First-principles data

PET-OMAD-S (machine-learned potential) run on MoVTi₂Si₄ (Pmm2) (remark: doubtful: it relaxed to a cell whose proportions differ from the given one's by over 8%) finished: shear modulus (Hill average) = 72.87 GPa, Young's modulus (Hill average) = 190.1 GPa, Poisson's ratio (Hill average) = 0.304, longitudinal speed of sound in a polycrystal = 7.010 km/s, transverse speed of sound in a polycrystal = 3.717 km/s, elastic Debye temperature = 513.5 K
vdW-DF-C09 run on zinc monoxide finished: shear modulus (Hill average) = 26.57 GPa, Young's modulus (Hill average) = 75.41 GPa, energy relative to the zinc blende structure = -5.44 meV/atom, Poisson's ratio (Hill average) = 0.419, longitudinal speed of sound in a polycrystal = 5.765 km/s; vs measured: shear modulus 44.2 GPa (zincite, polycrystal, 298 K, 99% dense, ultrasonic interferometry), Young's modulus 123 GPa (298 K, isotropic average from single-crystal elastic constants), Poisson's ratio 0.356 (wurtzite, single crystal, average computed from measured stiffnesses), longitudinal speed of sound 6350 m/s, or 6.35 km/s
MACE-MPA-0 (machine-learned potential) run on YTiSO6 (P312) finished: shear modulus (Hill average) = 65.38 GPa, Young's modulus (Hill average) = 170.2 GPa, elastic constant C11 = 257.0 GPa, elastic constant C12 = 101.2 GPa, elastic constant C13 = 92.27 GPa, elastic constant C33 = 210.8 GPa
MACE-MPA-0 (machine-learned potential) run on InGa3AlSbAs4 (Cm) finished: shear modulus (Hill average) = 26.82 GPa, Young's modulus (Hill average) = 69.33 GPa, Poisson's ratio (Hill average) = 0.292, Vickers hardness (empirical estimate) = 4.050 GPa, longitudinal speed of sound in a polycrystal = 4.306 km/s, transverse speed of sound in a polycrystal = 2.332 km/s
PET-MAD-S 1.6 (machine-learned potential) run on B4Sb2AsP (P-42m) finished: shear modulus (Hill average) = 105.5 GPa, Young's modulus (Hill average) = 247.5 GPa, elastic constant C11 = 229.8 GPa, elastic constant C12 = 75.11 GPa, elastic constant C13 = 70.75 GPa, elastic constant C33 = 242.6 GPa
MACE-MPA-0 (machine-learned potential) run on BiCa₃PAs₂ (P6̄m2) finished: shear modulus (Hill average) = 10.89 GPa, Young's modulus (Hill average) = 29.70 GPa, elastic constant C11 = 50.61 GPa, elastic constant C12 = 42.00 GPa, elastic constant C13 = 12.25 GPa, elastic constant C33 = 91.63 GPa
MACE-MPA-0 (machine-learned potential) run on MnCoY₂O₆ (P6̄m2) finished: shear modulus (Hill average) = 50.71 GPa, Young's modulus (Hill average) = 136.2 GPa, elastic constant C11 = 180.3 GPa, elastic constant C12 = 114.4 GPa, elastic constant C13 = 126.6 GPa, elastic constant C33 = 217.4 GPa
PET-OMat-S (machine-learned potential) run on YAuTe₂ (P3m1) (remark: doubtful: it relaxed to a cell whose proportions differ from the given one's by over 8%) finished: shear modulus (Hill average) = 6.30 GPa, Young's modulus (Hill average) = 16.82 GPa, elastic constant C11 = 45.35 GPa, elastic constant C12 = 25.19 GPa, elastic constant C13 = 7.14 GPa, elastic constant C33 = 15.22 GPa
r2SCAN+D4 run on beryllium selenide (F4̄3m), on the lattice of BeS finished: shear modulus (Hill average) = 69.79 GPa, Young's modulus (Hill average) = 181.4 GPa, elastic constant C11 = 212.1 GPa, elastic constant C12 = 120.4 GPa, elastic constant C44 = 92.52 GPa
PET-OMat-S (machine-learned potential) run on cobalt monogermanide (Pm3̄m) finished: shear modulus (Hill average) = 20.29 GPa, Young's modulus (Hill average) = 58.18 GPa, elastic constant C11 = 175.7 GPa, elastic constant C12 = 131.2 GPa, elastic constant C44 = 19.09 GPa, Poisson's ratio (Hill average) = 0.434
MACE-MPA-0 (machine-learned potential) run on ZnLi₃ (Fm3̄m) finished: shear modulus (Hill average) = 7.87 GPa, Young's modulus (Hill average) = 20.72 GPa, elastic constant C11 = 20.18 GPa, elastic constant C12 = 18.15 GPa, elastic constant C44 = 21.60 GPa, Poisson's ratio (Hill average) = 0.317
GGA-PBEsol run on InAl2Bi3 (P3m1) (remark: doubtful: the k-mesh, or the interpolation on it, may be too coarse) finished: shear modulus (Hill average) = 12.71 GPa, Young's modulus (Hill average) = 34.51 GPa, elastic constant C11 = 55.90 GPa, elastic constant C12 = 40.29 GPa, Poisson's ratio (Hill average) = 0.357, longitudinal speed of sound in a polycrystal = 2.971 km/s
PET-MAD-S 1.6+D3(BJ) (machine-learned potential) run on wurtzite mercury(II) telluride (P6₃mc) finished: shear modulus (Hill average) = 13.07 GPa, Young's modulus (Hill average) = 35.53 GPa, elastic constant C11 = 60.53 GPa, elastic constant C12 = 36.33 GPa, elastic constant C13 = 27.02 GPa, elastic constant C33 = 76.18 GPa; vs measured: HgTe (F-43m): shear modulus 14.7 GPa, Young's modulus 39.4 GPa (290 K, Hill average from single-crystal stiffnesses)
PET-OMAD-S (machine-learned potential) run on tungsten monophosphide (P6̄m2) finished: shear modulus (Hill average) = 124.5 GPa, Young's modulus (Hill average) = 319.2 GPa, elastic constant C11 = 331.1 GPa, elastic constant C12 = 138.6 GPa, elastic constant C13 = 217.5 GPa, elastic constant C33 = 481.9 GPa
PBE+D3(BJ) run on epsilon-InSe (P-6m2) finished: shear modulus (Hill average) = 14.93 GPa, Young's modulus (Hill average) = 37.83 GPa, energy relative to the R3m structure = 0.32 meV/atom, Poisson's ratio (Hill average) = 0.267
PET-OMat-S (machine-learned potential) run on Sr₄GeBr₄ (P4̄3m) finished: shear modulus (Hill average) = 4.02 GPa, Young's modulus (Hill average) = 11.39 GPa, elastic constant C11 = 30.80 GPa, elastic constant C12 = 18.75 GPa, elastic constant C44 = 3.05 GPa